Simulation summary

TaSe5 in Cmcm (+0.5% biaxial strain in the (100) plane) was studied in r²SCAN+D3(BJ), where its density of states within about 0.4 eV of the Fermi level equals 0.330 states/eV per atom, its energy relative to the unstrained cell equals 0.272 meV/atom and its mean in-plane stress, positive in tension equals 0.323 GPa.
SiSbTe3 in Cm was studied in RPA@r²SCAN, where its energy relative to the Cm order with 33% unlike pairs equals -0.025 meV/atom.
Ta3W2Mo in Cmmm was studied in DFT (PBEsol), where its volume equals 16.5 Å³ per atom.
Within PBEsol+SOC, Mn3PtPdNi7 in Pmmm is found to have a net magnetic moment of 1.16 μB per atom.
Li4NiN2 in Immm was studied in r²SCAN+rVV10 (remark: not the ground state), where its net magnetic moment equals 0.29 μB per atom.
Ti2Mo5 in R-3m was studied in MACE-MPA-0 (machine-learned potential), where its shear modulus (Hill average) equals 82.92 GPa, its Young's modulus (Hill average) equals 221.4 GPa, its elastic constant C11 equals 324.1 GPa, its elastic constant C12 equals 154.4 GPa, its elastic constant C13 equals 185.7 GPa and its elastic constant C33 equals 315.9 GPa.
MnCo4Ga3 in P4/mmm was studied in PET-OMat-S (machine-learned potential), where its shear modulus (Hill average) equals 74.37 GPa, its Young's modulus (Hill average) equals 195.1 GPa, its elastic constant C11 equals 228.8 GPa, its elastic constant C12 equals 142.6 GPa, its elastic constant C13 equals 145.9 GPa and its elastic constant C33 equals 227.2 GPa.
Within r2SCAN meta-GGA, chromium diboride in R-3m (+1.2% biaxial strain in the (10-10) plane) is found to have a volume of 7.9 Å³ per atom. When unstrained CrB2 (P6/mmm) is measured, the volume is 7.82 Å³/atom (diffraction).